{"compound": "Li2ZnGeTe4", "space_group": "I-4", "method": "Boltzmann equation in r2SCAN+rVV10", "fractional contribution of intermode tunnelling to κph at T = 300 K from the phonon Boltzmann equation in r2SCAN [%]": 1.46, "κL anisotropy (max/min) at 300 K from the r²SCAN phonon BTE": 1.25, "smallest principal value of the lattice thermal conductivity tensor at 300 K from the Boltzmann transport equation with r²SCAN [W/mK]": 3.49, "r2SCAN Boltzmann-equation mean phonon linewidth relative to frequency at 300 K [%]": 2.33, "average κL at 300 K (BTE, r2SCAN) [W/mK]": 3.78}
{"compound": "rhombohedral hafnium aluminum carbide Hf5Al2C3", "space_group": "R-3m", "system": "(01-15) surface plane", "method": "r2SCAN meta-GGA", "surface formation energy [J/m²]": 2.18}
{"compound": "tetragonal lanthanum copper antimonide LaCuSb2", "space_group": "P4/nmm", "method": "anisotropic Eliashberg theory in r2SCAN", "anisotropic Eliashberg Tc (r2SCAN) [K]": 2.0, "experiment": "superconducting temperature = 1 K (by resistivity, magnetisation and heat capacity, on a single crystal)"}
{"compound": "hexagonal Zr2BSb", "space_group": "P63/mmc", "system": "(0001) surface plane", "method": "r2SCAN meta-GGA", "surface formation energy [J/m²]": 1.42}
{"compound": "gallium nitride", "method": "PBEsol, for one domain at 0 K", "magnitude of the longitudinal piezoelectric coefficient d33 along c [pC/N]": 2.7}
{"compound": "hexagonal Ti2GeN", "space_group": "P63/mmc", "method": "r2SCAN, with independent particles", "k_film(365 nm)": 2.43, "film RI at 365 nm": 2.41}
{"compound": "hexagonal intermetallic YPd2In", "space_group": "P63/mmc", "system": "(11-23) surface plane", "method": "r2SCAN meta-GGA", "work function φ [eV]": 3.62}
{"compound": "orthorhombic barium calcium arsenide Ba2CaAs2", "space_group": "Ibam", "system": "(121) surface plane", "method": "r2SCAN+rVV10", "surface formation energy [J/m²]": 0.65}
{"compound": "monoclinic nickel manganese oxide Ni2Mn3O8", "space_group": "C2/m", "method": "r2SCANh", "mean atomic volume [Å³/atom]": 9.8}
{"compound": "Mg(OH)Cl", "space_group": "P63mc", "system": "(10-10) surface", "method": "r2SCAN+rVV10", "surface formation energy [J/m²]": 0.48}
{"compound": "orthorhombic Cu2CdSiTe2Se2", "space_group": "Fmm2", "method": "DD-r2SCANH with spin-orbit coupling", "calculated band gap [eV]": 1.08}
{"compound": "CoF2", "space_group": "P42/mnm", "method": "r2SCAN+U", "density [g/cc]": 4.59, "decomposition energy (negative if stable) [meV/atom]": -343, "experiment": "density = 4.46 g/cm³ (tetragonal)"}
{"compound": "cubic Ti4CN3", "space_group": "Pm-3m", "method": "isotropic Eliashberg theory in r2SCAN", "isotropic Migdal–Eliashberg critical temperature [K]": 5.4}
{"compound": "monoclinic Li2Al2CrSbO8", "space_group": "Cm", "method": "r2SCAN+U, for one domain at 0 K", "magnitude of the longitudinal piezoelectric coefficient d33 along c [pC/N]": 0.6}
{"compound": "ZrNiIn", "space_group": "P-62m", "method": "r2SCAN meta-GGA", "ΔHf [eV/atom]": -0.48}
{"compound": "monoclinic ordered Zr0.2Ti0.8C", "space_group": "C2/m", "system": "(31-2) surface plane", "method": "r2SCAN meta-GGA", "surface formation energy [J/m²]": 1.70}
{"compound": "hexagonal intermetallic Ni3In", "space_group": "P63/mmc", "system": "temperature: 800", "method": "PET-OMat, by classical dynamics at 300 K", "coefficient of linear thermal expansion (CLTE) at 300 K from MD simulations using a universal machine-learning potential [×10⁻⁶ K⁻¹]": 15.0}
{"compound": "orthorhombic intermetallic V4W3Al", "space_group": "Pmmm", "system": "wavelength: 633, thickness: 10", "method": "PBEsol, for the best-conducting or the mean polarisation", "remark": "above a zero of ε1 at 3.02 eV that is too damped to count", "lowest plasmon energy ħω_p (highest-conductivity or averaged polarization) [eV]": 22.25}
{"compound": "tetragonal zirconium indium nitride Zr4In2N", "space_group": "I41/amd", "method": "r2SCAN, with independent particles", "k_film(193 nm)": 2.38, "film RI at 193 nm": 1.59}
{"compound": "orthorhombic potassium gold germanide KAu3Ge2", "space_group": "Cmcm", "method": "r2SCAN meta-GGA", "density [g/cc]": 9.52, "decomposition energy (negative if stable) [meV/atom]": 46, "cohesive energy of the solid [eV/atom]": 3.32, "total density of states (TDOS) at EF [per eV per atom]": 0.27}
{"compound": "tetragonal intermetallic ScTiNi2Sn2", "space_group": "P-4m2", "method": "r2SCAN meta-GGA", "incompressibility [GPa]": 119}
{"compound": "TbCu4In", "space_group": "F-43m", "method": "r2SCAN meta-GGA", "ΔHf [eV/atom]": -0.32}
{"compound": "hexagonal scandium aluminum silicide ScAlSi", "space_group": "P-62m", "system": "(30-32) surface plane", "method": "r2SCAN meta-GGA", "surface formation energy [J/m²]": 1.25}
{"compound": "hexagonal Cs2TiGe3O9", "space_group": "P63/m", "method": "G₀W₀@r2SCAN", "calculated minimum direct G0W0 band gap without excitonic effects [eV]": 5.85}
{"compound": "orthorhombic intermetallic Tb3Ni2Ga9", "space_group": "Immm", "method": "r2SCAN, from the optical spectrum", "ωp,intra [eV]": 3.95}
{"compound": "monoclinic barium tungsten oxide Ba7W4O19", "space_group": "C2/m", "method": "r2SCANh", "high-frequency dielectric constant": 4.15, "lowest Γ-point optical vibrational wavenumber [cm-1]": 65, "wavenumber of the highest vibrational mode at the Brillouin zone center with TO–LO splitting [cm-1]": 876}
{"compound": "tetragonal ordered CdTe0.25S0.75", "space_group": "I-42m", "system": "wavelength: 670, thickness: 2500, diameter: 30, bias: 5, gap: HSE06, bands: semilocal", "method": "HSE06, with r2SCAN's spin-orbit correction", "calculated bandgap of the photodiode absorber [eV]": 1.72}
{"compound": "RbLaTa2O7", "space_group": "P4/mmm", "method": "HSE06 hybrid DFT", "calculated band gap [eV]": 3.86, "experiment": "optical gap = 3.88 eV (roughly, at an unstated temperature, from a Tauc plot, on a powder)"}
{"compound": "LaCu3S3", "space_group": "P-31m", "method": "HSE06 hybrid DFT", "net magnetization [μB/atom]": 0.00}
{"compound": "monoclinic hafnium zirconium carbide HfZrC", "space_group": "C2/m", "system": "(31-1) surface plane", "method": "r2SCAN meta-GGA", "work function φ [eV]": 3.62}
{"compound": "monoclinic Sr3Si2As4", "space_group": "C2/c", "method": "HSE06 hybrid DFT", "calculated Eg^dir [eV]": 1.54, "calculated electronic band gap Eg with SOC included [eV]": 1.51}
{"compound": "fergusonite lutetium tantalate", "space_group": "C2/c", "method": "HSE06 hybrid DFT", "calculated Eg^dir [eV]": 5.91, "density [g/cc]": 9.78, "decomposition energy (negative if stable) [meV/atom]": 8, "experiment": "LuTaO4 (phase not stated): density = 9.75 g/cm³"}